First-principles data

formula & space group & case & method & result & experimental value \\
\hline
half-Heusler LiMgBi & F$\bar{4}$3m, No. 216 & - & r2SCAN+rVV10 & ρ$_{calc}$ 5.21 g/cm³; energy relative to the most stable decomposition products 179 meV/atom; cohesive energy of the solid 2.34 eV/atom & - \\
ErPt & Pnma & (210) surface & DFT-r2SCAN & surface energy per unit area 1.20 J m⁻² & - \\
rock salt strontia & - & - & DFT-r2SCAN & modulus of rigidity 60 GPa; Young's modulus 148 GPa & shear modulus = 58.1 GPa (298 K), Young's modulus = 143 GPa (cubic, polycrystal, 293 K) \\
ReSi$_2$ (rhenium disilicide) & P4/mmm, No. 123 & - & DFT-r2SCAN & atomic volume 15.1 Å^3/atom & ReSi2 (I4/mmm): volume = 12.58 Å³/atom (diffraction) \\